{"formula": "Cr5P4I4", "sg": "P3m1", "case": "Te substituting for I (3-fold site), 1 in 8", "xc": "PBEsol", "density of states within about 0.4 eV of the Fermi energy [states/eV per atom]": 0.384, "spin polarization near EF [%]": 29.71, "total spin magnetic moment of the cell [μB]": 24.15, "max. atomic spin moment ms [μB]": 2.438}
{"formula": "BiAgO₂", "sg": "C2/m, #12", "xc": "PBEsol", "shortest nearest-neighbor distance [Å]": 2.020}
{"formula": "NbYO₄", "sg": "P2₁, #4", "xc": "PBEsol", "cell volume per atom [Å³/atom]": 11.8, "measured": "NbYO4 (C2/c): volume 12.36 Å³/atom (diffraction)"}
{"formula": "Zr₂CN(010)", "sg": "C2/m, #12", "case": "6.6 Å film", "xc": "PET-OMat-S (machine-learned potential)", "surface energy per unit area [J/m2]": 2.69}
{"formula": "In₂PtSr", "sg": "Cmcm, #63", "xc": "PBE", "cell volume per atom [Å³/atom]": 25.2}
{"formula": "MgCu2-type Al₂Ca", "case": "neutral calcium-site vacancy (VCa), 24-atom cell, Al-rich", "xc": "revTPSS", "remark": "doubtful: it includes the strain energy of another functional's geometry", "E_form [eV]": 1.50}
{"formula": "zinc-blende CdS", "sg": "F-43m", "case": "(110) surface, 4.2 Å film", "xc": "rSCAN", "remark": "doubtful: it includes the strain energy of another functional's geometry", "surface energy per unit area [J/m2]": 0.38}
{"formula": "NbPS", "sg": "C2/m, #12", "xc": "PBE", "remark": "doubtful: the average over energy may be far from the value at the Fermi level itself, and can even change the other way", "density of states within about 0.4 eV of the Fermi energy [states/eV per atom]": 0.515}